| crystal | symmetry | system | measured | method | remark | result |
|---|---|---|---|---|---|---|
| Ba5Mn2SbO10 | I4/mmm, tetragonal | - | - | PBE+U | - | largest spin moment on one atom 3.790 μB |
| PbCaFeBiO6 | F-43m, cubic | - | - | DFT-PBE | - | largest spin moment on one atom 2.511 μB |
| FeIr2Sn7 | Fmm2, orthorhombic | - | - | DFT-PBE | - | largest spin moment on one atom 0.000 μB |
| K2ReCl3Br3 | R3m, rhombohedral | [0001]–[1-100] shear strain: +3% | - | DFT-PBE | - | largest spin moment on one atom 2.203 μB; energy relative to the unstrained cell 0.513 meV/atom; shear stress 0.178 GPa |
| vanadium dioxide(B) | - | - | - | DFT-PBEsol | doubtful | largest spin moment on one atom 1.109 μB |
| CdMnSSe | Cm | -1.5% biaxial strain in the (001) plane | - | DFT-PBEsol | - | largest spin moment on one atom 4.082 μB; energy relative to the unstrained cell 2.307 meV/atom; mean in-plane stress, positive in tension -0.980 GPa |
| K2MnV4O13 | I4mm, tetragonal | - | - | PBE+U | - | largest spin moment on one atom 2.770 μB |
| Hf9Mn8Ni3 | I4/m | - | - | DFT-PBE | - | largest spin moment on one atom 1.050 μB |
| KEuPd5Ag5 | Cmm2, orthorhombic | - | - | DFT-PBEsol | - | largest spin moment on one atom 6.485 μB |
| Ca2MnVO5 | Ima2, orthorhombic | - | - | DFT (r2SCAN) | - | largest spin moment on one atom 3.960 μB |
| RbYCr2O6 | P4/mmm | spins alternating (110) planes | - | hybrid DFT (HSE06) | - | largest spin moment on one atom 1.790 μB |
| Sr3TlMnO6 | C2/c, monoclinic | - | - | PBE+U | - | largest spin moment on one atom 3.840 μB |
| CrSBr (chromium sulfide bromide) | Pmmn, orthorhombic | - | ordered moment 3.09 μB (orthorhombic FeOCl-type, for Cr, 1.8 K, neutron powder diffraction) | DFT (r2SCAN) | - | largest spin moment on one atom 3.053 μB |
| WTi2ReS8 | P-6m2 | +0.8% biaxial strain in the (0001) plane | - | DFT-PBE | - | largest spin moment on one atom 0.316 μB |
| Ag6Cr2GeF18 | P321, trigonal | - | - | PBE+U | - | largest spin moment on one atom 2.900 μB |
| LaYMn2O6 | P-3m1, trigonal | - | - | hybrid DFT (HSE06) | - | largest spin moment on one atom 3.233 μB |
| Ba5CoPb3O12 | Cm, monoclinic | - | - | DFT (r2SCAN) | - | largest spin moment on one atom 2.500 μB |
| Dy2IrNi | Fm-3m, cubic | under uniaxial strain of +1.5% in the [001] direction | - | DFT-PBEsol | - | largest spin moment on one atom 4.691 μB |
| Sr3RuFeO6 | R-3c | - | - | PBE+U | - | largest spin moment on one atom 3.850 μB |
| CuFeTaO4 | P4_322, tetragonal | - | - | PBE+U | - | largest spin moment on one atom 3.740 μB |
| La2FeScO6 | R-3, rhombohedral | under uniaxial strain of +3% in the [0001] direction | - | rSCAN | - | largest spin moment on one atom 4.107 μB |
| MgAgCoF6 | P-31c, trigonal | - | - | PBE+U | - | largest spin moment on one atom 3.220 μB |
| MnSe | P63/mmc | on the lattice of MnTe | - | DFT (LDA) | - | largest spin moment on one atom 4.105 μB |
| ilmenite-type manganese metastannate | - | -1.5% equibiaxial strain in (0001) | - | DFT-PBEsol | - | largest spin moment on one atom 3.986 μB; energy relative to the unstrained cell 4.981 meV/atom; mean in-plane stress, positive in tension -4.477 GPa |